Simulation summary

tetragonal V₄MnMo₃ [P4/mmm], P4/mmm atomic arrangement with 50% mixed pairs
functional: DFT (r2SCAN)
density of states within about 0.4 eV of the Fermi level: 0.679 states/eV per atom
energy relative to the Im-3m order: -3.006 meV/atom

LuCoGa5 [P4/mmm], +1.6% uniaxial strain along [110]
functional: hybrid DFT (HSE06)
computed band gap: 0.00 eV
lab value: unstrained LuCoGa5 (P4/mmm): band gap 0 eV (a metal, no gap)